Calculated properties

crystal & symmetry & case & theory & remark & result & measured \\
\hline
AlBAs$_{2}$ & Amm2 & - & DFT (LDA) & - & volume per atom 17.4 Å³/atom & - \\
Cs3BrI2 & I4/mmm & -0.75% biaxial strain in the (001) plane & DFT-PBEsol & - & volume per atom 52.2 Å³/atom & - \\
B2 TiRu & Pm-3m & - & DFT-PBE & - & E$_{form}$ -0.75 eV/atom & formation enthalpy = -154 kJ/mol (calorimetry) \\
ordered Hf$_{0.25}$Zr$_{0.5}$Ti$_{0.25}$O$_{2}$ & C222 & under uniaxial strain of -1.6% in the [001] direction & DFT-r2SCAN & - & E$_{strain}$ 1.429 meV/atom; uniaxial stress (tension positive) -2.087 GPa & - \\
NbAg & P63/mmc & - & MACE-MPA-0 (machine-learned potential) & - & volume per atom 21.1 Å³/atom & - \\
ordered Ba$_{0.5}$Sr$_{0.5}$Pt$_{5}$ & P6/mmm & - & DFT-PBE & - & E$_{form}$ -0.51 eV/atom & - \\
Pb2Sn4Se3Te3 & P2/m & -2.4% biaxial strain in the (001) plane & DFT-HSE06 & - & calculated energy gap 0.00 eV & - \\
cubic perovskite PbCsF$_{3}$ & - & +2% biaxial strain parallel to (001), zero out-of-plane strain & WC & - & E$_{strain}$ 6.274 meV/atom; average in-plane stress (tensile positive) 2.063 GPa & - \\
GeAsSe & - & free-standing 2D crystal, biaxial strain ε$_{∥}$ = +3% & DFT-PBEsol & - & lowest optical phonon frequency at Γ (imaginary shown as negative) 23.61 1/cm & - \\
GeS & - & free-standing 2D crystal, biaxial strain ε$_{∥}$ = -1.2% & DFT-PBEsol & - & hole effective mass (harmonic mean over directions) 0.156 m_e; E$_{strain}$ 2.724 meV/atom; average in-plane stress σ$_{2D}$ (+ tensile, − compressive) -0.930 N/m & - \\
C40 VSi2 & P6422 & - & DFT (LDA) & - & volume per atom 12.2 Å³/atom & volume = 12.82 Å³/atom (diffraction) \\
ordered InGa$_{0.5}$Al$_{0.5}$O$_{3}$ & R3 & +1.5% biaxial strain parallel to (11-20) & DFT-PBEsol & - & E$_{strain}$ 4.097 meV/atom; average in-plane stress (tensile positive) 4.252 GPa & - \\
wurtzite AlN & P63mc & - & DFT-PBE & - & volume per atom 10.6 Å³/atom & volume = 10.43 Å³/atom (diffraction) \\
Cd2Hg2S3Se & P3m1 & -1% biaxial strain in the (10-10) plane & PET-OMat-S (machine-learned potential) & - & E$_{strain}$ 1.208 meV/atom; average in-plane stress (tensile positive) -0.709 GPa & - \\
RhMnTi$_{2}$ & P4/mmm & - & PET-OMat-S (machine-learned potential) & without LO-TO splitting & highest-frequency Γ mode without LO–TO splitting 357 1/cm & - \\
Ga$_{2}$PdLi & Fm-3m & at 15 GPa & DFT (LDA) & - & calculated energy gap 0.00 eV & - \\